DFT results

[r²SCAN] SrCuAgTe2 [I-4m2]: volume = 26.3 Å³/atom
[PET-MAD-S 1.6 (machine-learned potential)] GaAl4P2As3 [Imm2]: volume = 21.9 Å³/atom
[r²SCAN] BaBi [P-6m2]: volume = 45.9 Å³/atom
[r²SCAN] LiRhSe2 [P-3m1]: volume = 18.0 Å³/atom
[r2SCAN-L] Ba2TaSnO6 [P4/mmm], at 16 GPa: volume = 13.1 Å³/atom
[PET-OMat-S (machine-learned potential)] β-niobium hemicarbide: volume = 14.3 Å³/atom
[MS-PBEl] MgK2ZnF6 [Fm-3m]: volume = 13.7 Å³/atom
[BEEF-vdW] BiAsSe [C2/m], 0.5 GPa: volume = 29.1 Å³/atom
[r²SCAN] LaRu2SiAs [I4mm], -1% isotropic strain within the (001) plane: volume = 18.0 Å³/atom
[GGA-PBEsol] 2H-carborundum: volume = 10.4 Å³/atom; vs experiment: volume = 10.34 Å³/atom (diffraction)
[GGA-PBEsol] Sr2Se3 [I41md], at 3 GPa: volume = 25.3 Å³/atom
[r²SCAN] Ta2MoCu6Al3 [Cmmm]: volume = 13.5 Å³/atom
[LDA] Ni2InSb [P-6m2]: volume = 16.4 Å³/atom
[CHGNet 0.3.0 (machine-learned potential)] fluorite-type cobalt disilicide, under uniaxial strain of -2% in the [111] direction: volume = 12.8 Å³/atom; vs experiment: unstrained CoSi2 (Fm-3m): volume = 12.87 Å³/atom (diffraction)
[r2SCAN+SOC] MgTiAu4 [Cmmm]: volume = 16.9 Å³/atom
[rMS-RPBEl] B11 TiAg [P4/nmm]: volume = 17.2 Å³/atom; vs experiment: TiAg (P4/mmm): volume = 17.17 Å³/atom (diffraction)
[HSE] Hf3ZrTi2Au3Cu3 [Cmm2], under uniaxial strain of -1.2% in the [001] direction: volume = 17.4 Å³/atom
[PET-OMat-S (machine-learned potential)] Fe6IrRh2Au3 [C2/m]: volume = 14.1 Å³/atom
[LDA] MoSi2-type Au2Al, -0.5% isotropic strain within the (001) plane: volume = 15.8 Å³/atom
[LDA] Ag2GaAlS4 [I-4]: volume = 20.3 Å³/atom
[optB88-vdW] Hf3TiC2Ge2 [P3m1]: volume = 15.4 Å³/atom
[BEEF-vdW] WCo2B4 [Immm]: volume = 8.3 Å³/atom
[rSCAN] zinc-blende indium mononitride: volume = 15.6 Å³/atom; vs experiment: InN (P63mc): volume = 15.39 Å³/atom (diffraction)
[LDA] MgCdTe2 [Pmn2_1]: volume = 33.0 Å³/atom